Computed values

PBEsol gives CdHgSSe (space group P3m1) (under uniaxial strain of -0.8% in the [0001] direction) an energy difference ΔE with respect to the unstrained lattice of 0.375 meV atom⁻¹ and a uniaxial stress (tension positive) of -0.497 GPa.

HSE06 gives a two-dimensional (2D) nanosheet of HgI₂ (using the CdI₂ cell parameters) an ionization potential of 7.0 eV.

PET-OMat-S+D3(BJ) (machine-learned potential) predicts that Sr₂CaGa₃Si₃H₃ (space group R3) (remark: without LO-TO splitting) has an ω_max(Γ) of 1139 cm-1.

As measured, Cu (Fm-3m) has a volume of 11.81 Å³/atom (diffraction). PBEsol gives fcc Cu a V/N of 11 Å3/atom.

PBEsol gives TiYTa2O8 (space group C2) a lowest zone-centre optic mode frequency (negative when imaginary) of 111.2 cm-1.

AM05 gives AuSn3 (space group Pm-3m) a V/N of 24 Å3/atom.

PBEsol predicts that Ti₃VAl₂C₂ (space group P3m1) (under biaxial strain of +2% in the (0001) plane) has a V/N of 13 Å3/atom.

rev-vdW-DF2 gives ZrPt₂SnS₈ (space group P2) a calculated density of 5.618 g/cm³, a mean nearest-neighbor separation of 2.427 angstrom, an a of 6.037 angstrom, a cell length b of 7.116 angstrom, a cell parameter along the c axis of 6.162 angstrom and a conventional unit cell angle β of 107.0 °.

PET-OMat-S+D3(BJ) (machine-learned potential) predicts that LaAsO₄ (space group I4₁/amd) has a V/N of 15 Å3/atom.

r2SCAN predicts that GaIn₂AlO₆ (space group R3) has a formation energy of -2.2 eV/atom.

r2SCAN predicts that W₂Ta₃ (space group Fmmm) has a maximum first-shell bond length around tungsten of 3.235 angstrom.

Experimentally, SiO2 (P42/mnm) at ambient pressure has an optical gap of 8.75 eV (single crystal, 290 K, optical absorption threshold). PBE0@PBE predicts that SiO2 (space group P41212) (at 4 GPa) has a calculated minimum vertical band gap of 8.632 eV.

PBEsol predicts that TaVCo₄ (space group F4̄3m) (remark: doubtful) has a net magnetic moment μ of 0.1 Bohr magnetons per atom.

LDA gives Cs₂CaH₂Cl₂ (space group P4/mmm) an average electron effective mass of 1.07 m0.

PBE gives β-Si₃N₄ (space group P6₃/m) (initial space group P63/m) (remark: doubtful: it includes the strain energy of another functional's geometry) an energy per atom referenced to the I4̄3d structure of -99.20 meV atom⁻¹.

PBEsol predicts that Sc₄GaN₅ (space group R3̄m) has a V/N of 11 Å3/atom.